Computed values

SnZn4S5 in R-3m | vdW-DF-C09 | average volume per atom 17.6 A^3/atom
GeH8 in I-4m2, at 1 GPa | rev-vdW-DF2 (remark: doubtful: two programs disagree under rev-vdW-DF2) | average volume per atom 10.3 A^3/atom
Mn2V2O7 (manganese(II) pyrovanadate) in C2/c | PET-OMat-S (machine-learned potential) | average volume per atom 14.9 A^3/atom; vs measured: Mn2V2O7 (C2/m): volume 12.85 Å³/atom (diffraction)
TiW in I41/amd | r²SCAN | average volume per atom 16.1 A^3/atom
Sn3Zn6In2Sr4Ge5 in Fmm2, +0.75% biaxial strain in the (001) plane | PET-OMat-S (machine-learned potential) | average volume per atom 24.2 A^3/atom
Be3Hg2SnSe6 in C2 | r²SCAN | average volume per atom 26.8 A^3/atom
Tl2SrSe2O8 in R-3m | HSE | average volume per atom 17.1 A^3/atom
ordered IrAl0.5Ga0.5 in Fm-3m | GGA-PBEsol | average volume per atom 13.6 A^3/atom
Bi5InBa2 in I4mm, -1.2% uniaxial strain along [110] | PET-OMat-S (machine-learned potential) | average volume per atom 34.8 A^3/atom
Ir3NbV2 in P4/mmm | TM | average volume per atom 14.3 A^3/atom
Ba3GeTe4 in P4/mmm | MACE-MPA-0 (machine-learned potential) | average volume per atom 40.5 A^3/atom
NbSnTiS6 in P-31c | rev-vdW-DF2 | average volume per atom 20.9 A^3/atom
TaO2 in I41/amd | r²SCAN | average volume per atom 11.7 A^3/atom; vs measured: TaO2 (I41/a): volume 11.31 Å³/atom (diffraction)
GaIn3P3Sb in Cm | r²SCAN | average volume per atom 26.4 A^3/atom
Sn3Hf3C4Ge2 in Pmm2 | SevenNet-0 (machine-learned potential) (remark: doubtful: it relaxed to a cell whose proportions differ from the given one's by over 8%) | average volume per atom 19.6 A^3/atom
NiRu3 in Pmm2 | CHGNet 0.3.0 (machine-learned potential) | average volume per atom 13.3 A^3/atom
AuSc2Mg2 in I4/mmm | LDA | average volume per atom 20.2 A^3/atom
Pb2Cd4SSe5 in P3m1 | r²SCAN | average volume per atom 31.2 A^3/atom
PS2 in C2 | rev-vdW-DF2 (remark: doubtful: it relaxed to a cell whose proportions differ from the given one's by over 8%) | average volume per atom 22.2 A^3/atom
cubic tripotassium hexafluoroaluminate, +2% biaxial strain in the (001) plane | GGA-PBEsol | average volume per atom 16.2 A^3/atom
SrKSb in P4/nmm | GGA-PBEsol | average volume per atom 42.8 A^3/atom
Cd2ZnS2Te in P3m1, +1.5% uniaxial strain along [1-100] | r²SCAN | average volume per atom 26.6 A^3/atom
V3NbAl2N2 in P3m1, +1.5% biaxial strain in the (11-20) plane | GGA-PBEsol | average volume per atom 12.3 A^3/atom
NaSnBi in P63mc | r²SCAN | average volume per atom 33.3 A^3/atom
AlGaSrS4 in P4/nbm | r²SCAN | average volume per atom 23.8 A^3/atom
Sr4Ru2CoNiSi4 in P1 | MACE-MPA-0 (machine-learned potential) | average volume per atom 23.9 A^3/atom
NiCr4InSe8 in F-43m, +1.5% uniaxial strain along [001] | GGA-PBEsol (remark: doubtful) | average volume per atom 20.3 A^3/atom
TlAuSc2 in P4/mmm | HSE | average volume per atom 21.4 A^3/atom
BeAg2SnSe4 in I-42m, +1% biaxial strain in the (001) plane | PET-MAD-S 1.6 (machine-learned potential) | average volume per atom 24.7 A^3/atom
Ag3PO4 (trisilver phosphate) in Pnma | MACE-MPA-0 (machine-learned potential) | average volume per atom 14.8 A^3/atom; vs measured: Ag3PO4 (P-43n): volume 13.68 Å³/atom (diffraction)
AgAlS2 (silver thioaluminate) in Pna21, +1.5% uniaxial strain along [001] | HSE12s | average volume per atom 21.6 A^3/atom; vs measured: unstrained AgAlS2 (P3m1): volume 18.14 Å³/atom (diffraction)
NiFe3Si4 in R3, at 2.5 GPa | GGA-PBEsol | average volume per atom 10.7 A^3/atom